GGA-PBE predicts that Na2In2S3 in C2/m has a volume of 25 Å³ per atom.
PET-MAD-S 1.6 (machine-learned potential) predicts that Hg2SSe in P3m1 has a formation energy of -0.2 eV per atom.
GGA-PBEsol predicts that Ruddlesden-Popper Sr2TiO4 in I4/mmm has a volume of 13 Å³ per atom. In experiments on it, the volume is 13.58 Å³/atom (diffraction).
GGA-PBEsol gives CdMnGeO4 in Imma a largest spin moment on one atom of 3.848 μB.
PET-OMat-S (machine-learned potential) predicts that CaMg4Y in P-6m2 has a formation energy of -0.1 eV per atom.
Vashishta (force field) gives SiO2 in P1 a volume of 17 Å³ per atom. Measurements on it find a volume of 14.74 Å³/atom (diffraction).
GGA-PBE gives Ta3NbWMo3 in Cmm2 ((001) in-plane biaxial strain of +0.5%) a lattice constant a of 3.251 Å, a lattice constant b of 4.656 Å, a lattice constant c of 17.92 Å, a density of 13.56 g/cm³, a mean distance to the nearest neighbour of 2.764 Å and a shortest distance from Nb to its first shell of neighbours of 2.766 Å.
DFT-LDA gives Mo4Se3Te5 in Pm (remark: doubtful: the average over energy may be far from the value at the Fermi level itself, and can even change the other way) a density of states within about 0.4 eV of the Fermi level of 0.375 states/eV per atom.
SevenNet-l3i5 (machine-learned potential) gives Ta3Nb4VN8 in Cm ((001) biaxial strain, ε∥ = +2.4%, ε⊥ = 0) an energy relative to the unstrained cell of 26.57 meV/atom and a mean in-plane stress, positive in tension of 15.63 GPa.
GGA-PBEsol predicts that ZrS2 in I4_1/amd has a volume of 23 Å³ per atom.
Stillinger-Weber (force field) predicts that HgZn4S3Se2 in R3m has an elastic constant C44 of 28.02 GPa, a Poisson's ratio (Hill average) of 0.339, a longitudinal speed of sound in a polycrystal of 4.598 km/s, a transverse speed of sound in a polycrystal of 2.271 km/s and an elastic Debye temperature of 271.1 K.
DFT-LDA gives Sr3HfMn2O9 in P4mm ((001) in-plane biaxial strain of -1.5%) a density of states within about 0.4 eV of the Fermi level of 0.343 states/eV per atom and a largest spin moment on one atom of 2.587 μB.
GGA-PBE predicts that Co2ZrTiO6 in R3 has a largest spin moment on one atom of 2.582 μB.
GGA-PBEsol gives Na2HCl in R-3m a static dielectric constant of 9.
GGA-PBEsol gives LiWO2 in R-3m a density of 10.38 g/cm³, a mean distance to the nearest neighbour of 2.068 Å, a lattice constant a of 2.754 Å, a lattice constant c of 16.27 Å and a mean distance from the W site to its 6 nearest neighbours of 2.134 Å.
PBE+U gives NaLiNi2O4 in Imma a largest spin moment on one atom of 1.680 μB.